Simulation summary

1. tetragonal BiCdSrH [P4/nmm]: PBEsol+D3(BJ) mean atomic volume 21.6 Å3/atom
2. HfZrCN [P-3m1], 4 + 4 superlattice: r2SCAN meta-GGA mean atomic volume 12.3 Å3/atom
3. trigonal Sn$_2$Ca$_3$Sr$_3$O [P$\bar{3}$m1], 2:2 superlattice: SOGGA mean atomic volume 28.1 Å3/atom
4. EuCuSeF [P4/nmm]: SevenNet-0 (machine-learned potential) mean atomic volume 18.1 Å3/atom [measured: volume = 18.14 Å³/atom (diffraction)]